Simulation summary

[SCAN] AgI (F-43m), started as zinc blende: calculated band-gap energy = 1.67 eV [observed: band gap = 2.8 eV (zincblende)]
[GFN1-xTB (tight binding)] ordered Mo₀.₂₅W₀.₇₅S₂ (Imm2), +1.2% uniaxial deformation along [001]: calculated band-gap energy = 1.71 eV [observed: Mo0.25W0.75S2 (alloy, P63/mmc): band gap = 2.27 eV (1 layer, 300 K, scanning tunnelling spectroscopy)]
[DFT (LDA)] TiO₂ (P4₂/nmc): calculated band-gap energy = 2.32 eV [observed: TiO2 (anatase, I41/amd): band gap = 3.2 eV]
[HSEsol] AgBiCl₄, freestanding sheet: calculated band-gap energy = 2.89 eV
[DFT-PBE] β-Y2Si2O7 (C2/m), +1.5% biaxial strain in the (100) plane: calculated band-gap energy = 5.00 eV
[PBE0@PBE] Cd3SSe2 (I-4m2): calculated band-gap energy = 2.25 eV
[DFT-PBE] In₂O₃ (Pnma) (remark: doubtful: the gap is so narrow that the bands may be crossed or inverted): calculated band-gap energy = 0.12 eV [observed: In2O3 (cubic, Ia-3): band gap = 2.8 eV]
[GLLB-SC] HfZr3O8 (I-42m): calculated band-gap energy = 7.30 eV
[PBE+U] NiO (R-3m): calculated band-gap energy = 2.84 eV [observed: band gap = 3.5 eV (4 K, optical reflectivity)]
[PBE0] AlNbO₄ (Pbcn), -1.2% isotropic strain within the (001) plane: calculated band-gap energy = 5.02 eV
[DFT-PBEsol] Hg2SSe (Cm), +2.4% biaxial strain in the (001) plane: calculated band-gap energy = 0.00 eV
[PBE+U] Li₂VNbO₆ (R-3): calculated band-gap energy = 1.49 eV